{"formula": "(001)-oriented rock-salt InN surface", "sg": "Fm-3m", "case": "9.3 Å film", "xc": "PBEsol", "remark": "doubtful", "mean density of states in a window of roughly ±0.2 eV centred on EF [states/eV per atom]": 0.069}
{"formula": "monoclinic SnGe3TeSe3", "sg": "Pm", "xc": "HSE06", "calculated energy gap [eV]": 1.07}
{"formula": "PtNi3Si4", "sg": "Pm", "case": "Co substituting for Ni (site 2 of 3), under -1.2% of biaxial strain in the (010) plane (on the ordered crystal's own axes), 8.33% Co", "xc": "RPBE", "mean density of states in a window of roughly ±0.4 eV centred on EF [states/eV per atom]": 0.301}
{"formula": "zinc-blende InSb", "sg": "F-43m", "case": "(110) surface, 4.7 Å film", "measured": "ionisation energy 4.77 eV (single crystal, (110) face, 300 K, p-type, 5e14 cm-3, photoelectric emission)", "xc": "revPBE", "IP [eV]": 4.71}
{"formula": "(101)-oriented beta-ZnPd surface", "sg": "P4/mmm", "case": "13.3 Å film", "xc": "r2SCAN", "remark": "doubtful: it includes the strain energy of another functional's geometry", "surface energy σ [J/m²]": 1.36}
{"formula": "monoclinic WTaSe4", "sg": "C2/m", "case": "2D form, 1 layer", "xc": "PBE+D3(BJ)", "work function Φ [eV]": 5.27}
{"formula": "orthorhombic GaIn2P2As", "sg": "Imm2", "xc": "revPBE", "calculated largest energy gap near the Fermi level [eV]": 0.859, "calculated E_gap (HOMO-LUMO) [eV]": 0.859}
{"formula": "MnP-type PtGe", "sg": "Pnma", "measured": "volume 16.08 Å³/atom (diffraction)", "xc": "r2SCAN", "mean atomic volume [Å³ per atom]": 16.4}
{"formula": "Co4SiGe3", "sg": "R3", "case": "Ga substituting for Si, 1 in 4", "xc": "LDA", "remark": "doubtful: it includes the strain energy of another functional's geometry", "ΔE_sub [eV]": 0.44}
{"formula": "YInN2", "sg": "P4/nmm", "case": "(100) surface, 6.9 Å film", "xc": "PBEsol", "CBM depth below vacuum [eV]": 3.50}
{"formula": "trigonal BiSbI6", "sg": "P312", "xc": "PBE0@PBE", "calculated energy gap [eV]": 3.06}
{"formula": "(110)-oriented tetragonal Ca3BN3 surface", "sg": "P4/mmm", "case": "12.6 Å film", "xc": "revPBE", "IP [eV]": 2.22}
{"formula": "(100)-oriented orthorhombic perovskite MnCaO3 surface", "case": "10.6 Å film", "xc": "LAK", "remark": "not the ground state", "CBM depth below vacuum [eV]": 5.58}
{"formula": "orthorhombic Ga2In2As3Sb", "sg": "Pmm2", "xc": "PBEsol", "formation energy per atom [eV/atom]": -0.19}
{"formula": "TaWS4", "sg": "Cm", "case": "neutral S vacancy (site 1 of 4), 36-atom cell, from the pure elements", "xc": "optB88-vdW", "remark": "doubtful: it includes the strain energy of another functional's geometry", "formation energy E_f [eV]": 3.45}
{"formula": "orthorhombic ordered Cd0.8Zn0.2Te", "sg": "Imm2", "xc": "bond-order (force field)", "lowest zone-center optical phonon frequency (negative if imaginary) [cm⁻¹]": 41.36}
{"formula": "monoclinic Bi2Sb2S3Te3", "sg": "Cm", "xc": "PBE+D3(BJ)", "a-axis length [Å]": 19.41, "lattice parameter b [Å]": 4.141, "c-axis length [Å]": 7.169, "density ρ [g/cm^3]": 6.613, "mean nearest-neighbour (NN) spacing [Å]": 2.824, "conventional unit-cell parameter β [°]": 96.28}
{"formula": "CoAl", "case": "(100) film, about 8 Å thick (on the ordered crystal's own axes), with Si for the outermost Al", "xc": "LDA", "mean density of states in a window of roughly ±0.2 eV centred on EF [states/eV per atom]": 1.096, "spin polarization near EF [%]": -33.98, "largest atomic spin magnetic moment [μB]": 0.926}
{"formula": "zinc-blende MgSe", "sg": "F-43m", "xc": "mBJ", "directional harmonic mean hole mass ⟨1/mh*⟩⁻¹ [mₑ]": 0.718}
{"formula": "(110)-oriented orthorhombic TiSiGe surface", "sg": "F222", "case": "8.4 Å film", "xc": "PBE", "mean density of states in a window of roughly ±0.2 eV centred on EF [states/eV per atom]": 0.553}
{"formula": "vacancy-ordered double perovskite Cs2SnCl6", "sg": "Fm-3m", "case": "(111) surface, 6.2 Å film", "xc": "HSE06@PBE", "IP [eV]": 7.81}
{"formula": "cubic In4N3P", "sg": "P-43m", "case": "neutral interstitial P (P_i), 32-atom cell", "xc": "r2SCAN", "maximum change in position of a host atom [Å]": 1.160}
{"formula": "(0001)-oriented alpha-quartz-type BeF2 surface", "case": "8.7 Å film", "xc": "r2SCAN", "IP [eV]": 10.17}
{"formula": "monoclinic MgSrO4", "sg": "P21/c", "xc": "PBEsol", "average distance between Sr and its 6 nearest neighbours [Å]": 2.522}